DFT results

Ti3Ta2Mo3 (Immm) | DFT (r2SCAN) | mean Bader basin volume (Ti) 10.8 Å³ | mean Bader basin volume (Ta) 18.4 Å³ | mean Bader basin volume (Mo) 20.9 Å³
YIr3B (Pm-3m) | DFT (r2SCAN) | mean Bader basin volume (Y) 12.6 Å³ | mean Bader basin volume (Ir) 18.6 Å³ | mean Bader basin volume (B) 5.8 Å³
Ba3 Ca2 Ge2 N6 (C2/c) | r2SCAN+SOC | valence spin splitting 0.00 meV | valence spin splitting coefficient α 0.00 eV Å | conduction spin splitting 0.00 meV | conduction spin splitting coefficient α 0.00 eV Å
CrCm2N4 (Pnma) | DFT (r2SCAN) | electrons per atom (filled shells, N 2p) 3.9 | band centre from the valence band top (filled shells, N 2p) -2.87 eV
Cs2LiLuBi2 (Ibam) | r2SCAN+rVV10 | hole mass (along a) 0.52 m_e | hole mass (along c) 0.70 m_e | hole mass (along b) 15 m_e
Au6 In1 Pd12 (R-3) | DFT (r2SCAN) | states at Fermi level with spin-orbit coupling 0.78 per eV per atom
gadolinium scandate (R-3c) | r2SCAN shifted to the HSE06 gap | refractive index at 589 nm (across c) 2.13 | refractive index at 589 nm (along c) 2.03 [lab value: GdScO3 (Pnma): refractive index = 2.17 (film, ellipsometry at 400 nm)]
Cu2 La1 Mg2 (I4/mmm) | DFT (r2SCAN) | resistivity times mean free path along worst axis 10.8 ×10⁻¹⁶ Ω m²
LaCuSn3 (Cmmm) | DFT (r2SCAN) | field gradient Vzz (La) 1.83 ×10²¹ V/m² | field gradient's asymmetry (La) 0.40 | quadrupole coupling size (La) 9.13 MHz | highest NQR line (La) 1.92 MHz | field gradient Vzz (Cu) 0.70 ×10²¹ V/m² | field gradient's asymmetry (Cu) 0.67
Fe8 Ga1 O16 Zn3 (Pm) | r2SCAN+U | electrons per atom (filled shells, Ga 4p) 0.8 | band centre from the valence band top (filled shells, Ga 4p) -5.90 eV | electrons per atom (filled shells, O 2p) 5.2 | band centre from the valence band top (filled shells, O 2p) -4.71 eV
Ga4 Pt3 Y1 (P4/mmm) | DFT (r2SCAN) | shear modulus 23.4 GPa | Young's modulus 66.4 GPa | Poisson ratio 0.42 | density 10.9 g/cm³ | hydrostatic bulk modulus 132 GPa | universal anisotropy index 1.0
Cl1 I1 In1 Tl1 (R3m) | r2SCAN+rVV10 | mean Bader basin volume (Tl) 33.4 Å³ | mean Bader basin volume (In) 30.5 Å³ | mean Bader basin volume (I) 47.1 Å³ | mean Bader basin volume (Cl) 33.4 Å³